When Pt₂Al intermetallic [Pnma] (-1.2% biaxial strain parallel to (010)) is calculated with optPBE-vdW, the density of states within about 0.4 eV of the Fermi level is 0.365 states/eV per atom.
When GeF₄ [I4̄3m] (P = 1 GPa) is calculated with CHGNet 0.3.0+D3(BJ) (machine-learned potential), the volume is 14.8 Å³/atom. In the lab, GeF4 (I-43m) at ambient pressure shows a volume of 16.50 Å³/atom (diffraction).